Task: estimate the r²SCAN+D3(BJ) result for SiSe$_{2}$F$_{5}$ [C2/m] (+0.75% [100]/[010] shear strain).
Answer: lowest optical phonon at the zone centre (negative if imaginary) 48.88 cm⁻¹

Q: What does LDA give for iridium ((111) in-plane biaxial strain of -0.8%)?
A: The density of states within about 0.2 eV of the Fermi level is 0.917 states/eV per atom, the mean Fermi velocity is 7.878 10⁵ m/s, the Drude plasma energy (mean over directions) is 10.76 eV, the Drude plasma energy (in the basal plane) is 10.75 eV, the Drude plasma energy (along c) is 10.79 eV and the resistivity times mean free path, ρλ (mean over directions) is 3.677 10⁻¹⁶ Ω m².
Experiment gives Ir (Fm-3m) a product of resistivity and mean free path of 3.8 10⁻¹⁶ Ω m² (film, 295 K, by Fuchs' model, Fuchs-Sondheimer fit of resistivity against thickness).

Q: What does WC give for the Mo-Pt-Cu compound Mo$_{3}$Pt$_{2}$Cu$_{3}$ [P-4m2]?
A: The density of states within about 0.2 eV of the Fermi level is 0.634 states/eV per atom.

Q: What does HSE06 give for the V-Mn-Ga compound VMnGa [I4mm]?
A: The elastic constant C13 is 137.7 GPa, the elastic constant C33 is 272.0 GPa, the elastic constant C44 is 128.8 GPa, the Poisson's ratio (Hill average) is 0.259, the longitudinal speed of sound in a polycrystal is 6.729 km/s and the transverse speed of sound in a polycrystal is 3.839 km/s.

Q: What does EAM (force field) give for the Ag-Zr-Al compound AgZr$_{2}$Al [P4/mmm]?
A: The volume is 20.6 Å³/atom.

Task: estimate the r²SCAN+SOC result for the Ti-V-Ga compound TiV$_{2}$Ga$_{3}$ [Cmmm] (+2.4% [010] uniaxial strain, lateral dimensions fixed).
Answer: calculated band gap 0.00 eV

Task: estimate the MACE-MPA-0 (machine-learned potential) result for 8H-zinc sulfide ((10-10) in-plane biaxial strain of -3.6%) (remark: without LO-TO splitting).
Answer: highest zone-center phonon 341 cm-1
When unstrained ZnS (F-43m) is measured, the highest zone-centre phonon is 278 cm⁻¹ (at 16 K, by Raman scattering).

Q: What does HSEsol+SOC give for rubidium lithium thallium chloride (Rb$_{2}$LiTlCl$_{6}$) [Fm-3m] (same cell size and shape as Cs$_{2}$LiTlCl$_{6}$)?
A: The calculated smallest direct gap is 2.745 eV.